Simulation summary

NbReSi (P-62m) was studied in CHGNet 0.3.0 (machine-learned potential), where its volume equals 15.2 Å3/atom.
Sb substituting for Sn in PbSnF4 (C2221) (1 in 4) was studied in GGA-PBEsol, where its cell length a equals 7.082 Å, its b-axis lattice constant equals 7.384 Å, its lattice parameter c equals 8.047 Å and its atomic volume change ΔΩ/Ω<sub>0</sub> equals -0.444 %.
low-temperature LaIr<sub>2</sub>Si<sub>2</sub>(100) (6.2 Å film) was studied in GGA-PBEsol, where its N(E) within ~0.2 eV of E<sub>F</sub> equals 0.624 states/eV per atom.
Within GGA-PBE, TiSiC<sub>2</sub>(11-20) (P6<sub>3</sub>mc, No. 186) (6.4 Å film) is found to have a mean nearest-neighbor separation of 1.877 Å, a slab thickness between the outermost nuclei of 4.964 Å and a shortest interatomic distance of 1.795 Å.
Within LDA, SiGe<sub>2</sub>N<sub>4</sub>(010) (P2<sub>1</sub>/m, No. 11) (6.0 Å film) is found to have an electron affinity of 5.04 eV.
A 2D slab of PtPI (P3m1, No. 156) (4 layers) was studied in PBE+D3(BJ), where its calculated band gap equals 0.00 eV.
A sheet of SnBiSbTe4 (R3m) (1 layer) was studied in r²SCAN (remark: doubtful), where its electron affinity equals 4.24 eV.
A 2D slab of beta-indium monoselenide (1 layer) was studied in revTPSS, where its electron affinity equals 4.30 eV. Experiment gives InSe (layered, R3m) an electron affinity of 4.45 eV (few layers).
Within HSE06@PBE, AlBN<sub>2</sub>(11-20) (R3m, No. 160) (4.3 Å film) is found to have a calculated direct band gap of 2.463 eV.
Within GGA-PBEsol, the (11-20) surface of MgCdSe2 (P3m1) (4.3 Å film) is found to have an electron affinity of 3.59 eV.
Within GGA-PBE, BaSrZr<sub>2</sub>O<sub>6</sub> (Fm-3m, No. 225) is found to have a mean high-frequency relative permittivity of 4.731, a direction-averaged n(0) of 2.175 and a double refraction (n<sub>e</sub> − n<sub>o</sub>) of 0.000.
Cd<sub>2</sub>Hg<sub>3</sub>SeTe<sub>4</sub>(100) (Imm2, No. 44) (4.6 Å film) was studied in GGA-PBEsol, where its ionization potential (IP) equals 5.21 eV.
Within RPBE, Al<sub>3</sub>PAs<sub>2</sub>(100) (I-4m2, No. 119) (7.9 Å film) is found to have a calculated band gap of 1.18 eV.
Al<sub>2</sub>B<sub>4</sub>N<sub>3</sub>P<sub>3</sub> (Cm, No. 8) was studied in PET-OMat-S (machine-learned potential), where its formation energy per atom equals -0.49 eV/atom.
Within MACE-MPA-0 (machine-learned potential), Na<sub>2</sub>CdSi(110) (F-43m, No. 216) (7.4 Å film) is found to have a surface energy σ of 0.35 J/m2.
Within LDA, α-tin(110) (Fd-3m, No. 227) (4.7 Å film, hydrogen-capped) is found to have an electron affinity of 3.71 eV.
A neutral missing Al atom (VAl) (next to 6 Al and 4 Pt) in Pt<sub>2</sub>CuAl<sub>6</sub> (P-3m1, No. 164) (36-atom cell) was studied in r²SCAN, where its average outward displacement of the defect's nearest neighbors equals -0.004 Å and its maximum atomic displacement in the host lattice equals 0.058 Å.
Within PBE+D3(BJ), a 2D slab of NbSTe (R3m, No. 160) (3 layers) is found to have an energy of cleavage of 0.65 J/m2.
Within r²SCAN+rVV10, the (111) surface of Ru (Fm-3m) (10.9 Å film) is found to have a vacuum work function of 5.08 eV. As measured, Ru (hexagonal close packed, P63/mmc) has a work function of 4.71 eV.
A (110) slab of chromatite (calcium chromate) (13.0 Å film) was studied in GGA-PBE (remark: doubtful), where its surface energy σ equals 0.40 J/m2.
Al<sub>4</sub>SiO<sub>8</sub> (C2/m, No. 12) was studied in SevenNet-0 (machine-learned potential), where its volume equals 9.8 Å3/atom.
Within GGA-PBEsol, a W dopant on a Nb site (WNb) in yttrium niobate (YNbO<sub>4</sub>) (P2/c, No. 13) (1 in 4) is found to have a substitution energy E<sub>sub</sub> of 3.08 eV.
The (10-10) surface of CdAl (R-3m) (6.0 Å film) was studied in GGA-PBEsol, where its mean nearest-neighbor separation equals 2.891 Å, its slab thickness between the outermost nuclei equals 5.314 Å and its shortest interatomic distance equals 2.826 Å.
A (001)-cut slab of tantalum disilicide (TaSi<sub>2</sub>) (about 8 Å thick, with Ge for the outermost Si) was studied in MS2, where its calculated band gap equals 0.00 eV.
Within GGA-PBE, an Au dopant on a Ru site (AuRu) in GdRu<sub>2</sub>Si<sub>2</sub> (I4/mmm, No. 139) (25% Au) is found to have a N(E) within ~0.4 eV of E<sub>F</sub> of 0.565 states/eV per atom, a spin polarisation near the Fermi level of -11.25 %, a net μ<sub>spin</sub> per cell of 14.03 Bohr magnetons and a maximum atom-resolved spin moment of 6.782 Bohr magnetons.
Within GGA-PBEsol, TiS (P-6m2) (remark: doubtful: it includes the strain energy of another functional's geometry) is found to have a formation energy per atom of -1.64 eV/atom. In experiments on TiS (P63/mmc), the formation enthalpy is -65 kcal/mol, or -1.41 eV/atom (298 K).
Within GGA-PBE, TiPtNiAl<sub>3</sub>(010) (Amm2, No. 38) (3.9 Å film) is found to have a vacuum work function of 3.96 eV.
Within LDA, Ag substituting for Zn (site 3 of 3) in Mg2Zn3Te5 (Cm) (1 in 9) (remark: doubtful) is found to have a net μ<sub>spin</sub> per cell of 0.298 Bohr magnetons and a maximum atom-resolved spin moment of 0.056 Bohr magnetons.
Zr on a lattice site (ZrTi) in hcp titanium (1 in 36) was studied in GGA-PBE, where its substitution energy E<sub>sub</sub> equals 0.22 eV.
Within r²SCAN+D3(BJ)-ATM, Na<sub>5</sub>LiC<sub>6</sub>(010) (Imm2, No. 44) (12.1 Å film) is found to have a surface energy σ of 0.54 J/m2.
Within HSE03, a sheet of GeS is found to have a calculated largest gap near E<sub>F</sub> of 1.675 eV and a calculated energy of the lowest unoccupied state relative to the highest occupied state of 1.675 eV.
Within LDA, a (100) slab of hafnium germanate (HfGeO<sub>4</sub>) (Cmmm, No. 65) (12.9 Å film) is found to have a mean nearest-neighbor separation of 1.891 Å, a slab thickness between the outermost nuclei of 12.51 Å and a shortest interatomic distance of 1.776 Å.